Computed values

Task: estimate the LDA result for a neutral Te vacancy (next to 2 Bi and 1 Sb) in a sheet of BiSbSeTe2 (20-atom cell) (remark: doubtful).
Answer: IP 4.96 eV

Q: What does r2SCAN+rVV10 give for a sheet of H4FeMnO4 (space group P2/m) (1 layer) (remark: not the ground state)?
A: The IP is 1.41 eV.

Q: What does PBE+D3(BJ) give for a free-standing 2D crystal of Ga1 In1 Se2 (space group Cm, No. 8) (1 ML) (remark: doubtful)?
A: The IP is 5.89 eV.

Q: What does HSE06@PBE give for Al1 O3 Y1 (11-20) (space group R-3c, No. 167) (t_film = 5.3 Å)?
A: The IP is 7.62 eV.

Task: estimate the r2SCAN result for α-cristobalite SiO2 (001) (t_film = 5.3 Å).
Answer: IP 8.26 eV
As measured, SiO2 (amorphous) has an ionisation energy of 9.4 eV.

Q: What does r2SCAN give for a free-standing 2D crystal of monoclinic InSe (2-layer slab)?
A: The IP is 5.65 eV.

Task: estimate the LAK result for Al1 As3 Ga2 (100) (space group I-4m2, No. 119) (t_film = 4.1 Å).
Answer: IP 5.63 eV

Q: What does PBE give for the (11-20) surface of In2GaSb3 (space group P3m1) (9.0 Å film)?
A: The IP is 4.45 eV.

Task: estimate the HSE06@PBE result for a (110)-oriented film of Pb1 Se1 (thickness ≈ 9 Å, Mg substituted for the outermost Pb).
Answer: IP 5.17 eV

Task: estimate the PBEsol result for a free-standing 2D crystal of Mo1 S1 Se1 (space group Pm, No. 6) (1 ML).
Answer: IP 5.54 eV

Q: What does LDA give for Ge2 O6 Ti1 (001) (space group C2, No. 5) (t_film = 5.8 Å)?
A: The IP is 7.25 eV.

Task: estimate the rev-vdW-DF2 result for a free-standing 2D crystal of Ge2 S1 Se1 (space group Pmc21, No. 26) (4-layer slab) (remark: doubtful).
Answer: IP 4.48 eV
When Ge2 S1 Se1 (alloy, Pnma) is measured, the ionisation energy is 5.6 eV (XPS).

Task: estimate the PBE result for a (010)-oriented film of Cl2 Sr1 (approximately 13 Å thick).
Answer: IP 7.71 eV

Task: estimate the r2SCAN result for a sheet of WSTe (space group P63mc) (1 layer) (remark: doubtful).
Answer: IP 4.47 eV

Q: What does PBE give for zinc-blende GaP (110) (space group F-43m, No. 216) (t_film = 3.8 Å)?
A: The IP is 5.65 eV.
Experiment gives it an ionisation energy of 6.01 eV ((110) face).

Task: estimate the LDA result for a sheet of SnPtS4 (space group P2/m) (2 layers).
Answer: IP 6.11 eV

Task: estimate the PBE0@PBE result for the (010) surface of SiGe (space group Ama2) (5.5 Å film, hydrogen-capped).
Answer: IP 5.99 eV

Q: What does r2SCAN give for the (110) surface of rutile HfO2 (space group P42/mnm) (13.8 Å film)?
A: The IP is 7.66 eV.

Task: estimate the PBE result for the (10-10) surface of wurtzite AlN (space group P63mc) (5.4 Å film).
Answer: IP 5.67 eV
Measurements on AlN (P63mc) find an ionisation energy of 9.5 eV (air-exposed epitaxial film, unchanged after sputter and anneal, synchrotron ARUPS).

Q: What does PBE+D3(BJ) give for a sheet of WMoS4 (space group Pmma) (1 layer)?
A: The IP is 5.81 eV.

Task: estimate the PBE result for Cl6 Cs1 Pt1 Rb1 (110) (space group F-43m, No. 216) (t_film = 3.7 Å).
Answer: IP 6.61 eV

Q: What does PBEsol give for As2 Mg1 O6 (100) (space group P42/mnm, No. 136) (t_film = 4.5 Å)?
A: The IP is 8.41 eV.

Q: What does PBE give for Ca1 F2 Hf1 O2 (11-20) (space group R3m, No. 160) (t_film = 7.4 Å)?
A: The IP is 5.62 eV.

Task: estimate the PBEsol result for a neutral Se vacancy (3-fold site) in a sheet of Sb2Se3 (35-atom cell).
Answer: IP 4.98 eV

Q: What does r2SCAN give for a (110)-oriented film of Mg2 Pb1 (thickness ≈ 10 Å, Si substituted for the outermost Pb)?
A: The IP is 3.46 eV.

Task: estimate the optB86b-vdW result for Ca1 Ga1 Ge1 H1 (11-20) (space group P3m1, No. 156) (t_film = 6.2 Å).
Answer: IP 4.22 eV

Task: estimate the PBE result for a free-standing 2D crystal of In4 S1 Te3 (remark: doubtful).
Answer: IP 5.48 eV

Q: What does r2SCAN give for a (11-20)-oriented film of Cd1 S4 Zn3 (slab thickness of about 8 Å, indexed in the ordered cell, S atoms nearest the surface replaced with Se)?
A: The IP is 6.39 eV.

Q: What does LDA give for the (010) surface of InGa4As3Sb2 (space group Cm) (4.2 Å film)?
A: The IP is 5.11 eV.

Q: What does PBE give for the (11-20) surface of LiScTe2 (space group R3m) (9.2 Å film)?
A: The IP is 4.75 eV.

Q: What does HSE06 give for a free-standing 2D crystal of Au1 Br1?
A: The IP is 5.91 eV.

Task: estimate the HSE06@PBE result for a free-standing 2D crystal of Cl6 Ge1 Zn1 (space group C2, No. 5) (1 ML).
Answer: IP 8.71 eV